rhombohedral RbBiCl6 (rubidium bismuth chloride) [R-3m, rhombohedral] by DFT-r2SCAN -> heat of formation -1.07 eV atom⁻¹
Sn5Pb4Si [Cm] by SevenNet-0 (machine-learned potential) -> bulk modulus K 33 GPa
Ruddlesden-Popper Sr2SnO4 [I4/mmm], -2% uniaxial strain along [110] by PET-OMAD-S (machine-learned potential) -> atomic volume 14.6 Å3/atom
Co2Ru2Ni3 [R3m] by DFT-r2SCAN (remark: doubtful: it includes the strain energy of another functional's geometry) -> heat of formation 0.15 eV atom⁻¹
Fr3HBr2 [P-3m1] by DFT-r2SCAN -> atomic volume 46.3 Å3/atom
tetragonal intermetallic Ti2NbMn3 [P4/mmm, tetragonal], -1.5% axial strain in the [001] direction by DFT-r2SCAN -> a-axis lattice constant 3.009 Å, cell length c 8.828 Å, volumetric mass density 7.342 g/cc, ⟨d_NN⟩ 2.582 Å, minimum first-shell distance around Nb 2.595 Å, longest Nb–neighbour distance in the first coordination sphere 2.595 Å
monoclinic C6H9InF3NO [P21/c, monoclinic] by SevenNet-l3i5+D3(BJ) (machine-learned potential) -> heat of formation -0.67 eV atom⁻¹
monoclinic Nb2Sn3S10 (niobium tin sulfide) [C2/m, monoclinic] by rVV10 -> effective mass of electrons 0.62 m0
rhombohedral V8Ga4BC3 [R3m, rhombohedral], (0001) plane strained biaxially by +1.6%, remaining dimensions unchanged by DFT-r2SCAN -> ⟨d_NN⟩ 2.203 Å, minimum first-shell distance around Ga 2.711 Å, longest Ga–neighbour distance in the first coordination sphere 3.226 Å
monoclinic AsS2 [C2/m, monoclinic] by HSE06+D3 -> atomic volume 23.4 Å3/atom
ramsdellite TiO2 [Pnma], -2.4% uniaxial strain along [001] by PET-OMat-S (machine-learned potential) -> atomic volume 11.6 Å3/atom; vs observed: unstrained TiO2 (Pnma): volume 11.43 Å³/atom (diffraction)
monoclinic Ta2Se3 (tantalum selenide) [P21/m, monoclinic], uniaxial [100] strain of +1.5%, laterally clamped by DFT-r2SCAN -> calculated band gap E_g 0.00 eV